trigonal Mn6CN2 (No. 162), under an applied pressure of 15 GPa
functional: HSE06
computed bandgap energy: 0.00 eV

Li3NbO4 (I4/mmm)
functional: M11
computed bandgap energy: 8.05 eV

monoclinic Al2AgCuS3Te (No. 8)
functional: SCAN0
computed bandgap energy: 2.95 eV

triclinic C7H6N4O (No. 2)
functional: DD-r²SCANH
computed smallest direct gap: 4.619 eV

orthorhombic InAu2Fe (No. 47)
functional: PBEsol+SOC
net magnetic moment μ: 0.00 Bohr magnetons per atom

tetragonal WZr4 (No. 87)
functional: GAM
mean density of states in a window of roughly ±0.2 eV centred on E_F: 1.414 states/eV per atom

monoclinic C2H4N2NiSe4 (No. 14)
functional: r²SCAN+rVV10
remark: doubtful
directionally averaged hole effective mass (harmonic mean): 3.544 m₀

trigonal In3Pd2 (No. 164)
functional: HSE06
remark: doubtful: it includes the strain energy of another functional's geometry
E_f: -0.66 eV per atom
measured: formation enthalpy = -285 kJ/mol (at 300 K, by direct drop calorimetry)